Calculated properties

* NaBa3Ta2O9 (P-3m1, no. 164), neutral O-site vacancy (V(O)) (next to 1 Ta), 45-atom cell: vdW-DF-cx density of states within about 0.4 eV of the Fermi level 0.499 states/eV per atom
* CsAcSSe (R3m, no. 160), neutral S-on-Se antisite (S(Se)), 28-atom cell, from the pure elements: r2SCAN meta-GGA formation energy -0.2 eV
* Ag2HgI4 (P-42m), Cd substituting for Hg, 25% Cd: DD-r2SCANH computed widest gap near the Fermi level 2.913 eV, computed gap between filled and empty levels 2.913 eV; vs experimental value: Ag2HgI4 (I-4): band gap 2.45 eV (nanostructure, diffuse reflectance)
* (100)-oriented AuSn5P4 surface (I4/mmm, no. 139), 7.8 Å film: r2SCAN+SOC work function 4.7 eV